Simulation summary

| Formula | Case | Method | Average volume per atom [Å³ per atom] | measured |
|---|---|---|---|---|
| rock-salt HgTe | pressure: 2 GPa | hybrid DFT (HSE06) | 27.1 | HgTe (F-43m) at ambient pressure: volume = 33.85 Å³/atom (diffraction) |